## BaSrBiF (space group P4/nmm), constrained to the BaCaBiF lattice
r2SCAN results
frequency of the lowest Γ-point optical mode (negative values denote imaginary frequencies): 44.48 cm-1

## antiperovskite Ca₃SnO (space group Pm-3m)
r2SCAN+rVV10 results
remark: doubtful: the gap is so narrow that the bands may be crossed or inverted
computed smallest direct gap: 0.100 eV

## magnesium selenate (MgSeO₄) (space group Cmcm)
HSE06 results
computed band gap: 5.20 eV

## HfSn2S2Se4 (space group P3m1)
HISS results
computed band gap: 1.52 eV

## HgZn₂SSe₂ (space group Imm2)
PBE0 results
computed smallest direct gap: 2.034 eV

## TiN (space group P-62m)
WC results
remark: without LO-TO splitting
highest optical phonon frequency at Γ: 708 cm-1

## Ir₄SbAs₃Se₄ (space group R3)
N12 results
volume: 17.9 A^3/atom

## IrSn2 (space group Fm-3m)
RPA@r2SCAN results
ΔEf: -0.33 eV/atom

## SrPtNi (space group Imma)
vdW-DF3-opt1 results
average DOS within approximately ±0.2 eV of the Fermi level: 0.793 states/eV per atom

## In₂Al₂Te₃S₃ (space group Cm)
r2SCAN+rVV10 results
ΔEf: -0.65 eV/atom

## rock-salt strontium oxide (space group Fm-3m)
PET-OMAD-S (machine-learned potential) results
volume: 16.8 A^3/atom
measured: volume 14.99 Å³/atom (diffraction)

## TiIrRhAl (space group I-4m2)
PET-OMat-S (machine-learned potential) results
ΔEf: -1.00 eV/atom

## Mg₇BeSe₈ (space group P3m1)
r2SCAN results
lattice thermal conductivity at 300 K, averaged over x, y and z: 13.89 W m-1 K-1
lattice thermal conductivity κ⊥ (normal to c) at 300 K: 13.50 W m-1 K-1
lattice contribution to the c-axis thermal conductivity at 300 K: 14.69 W m-1 K-1
isotopically pure lattice thermal conductivity κ_pure at 300 K, averaged over x, y and z: 14.90 W m-1 K-1

## V₂Re (space group P-3m1)
PBEsol results
Debye temperature ΘD from the average sound velocity: 429.1 K

## RuW₂N₃ (space group R32)
HSE03+SOC results
computed band gap: 0.00 eV

## NiZn₂ (space group P-3m1)
LDA results
average DOS within approximately ±0.2 eV of the Fermi level: 0.602 states/eV per atom
average band velocity magnitude at EF: 4.894 10⁵ m/s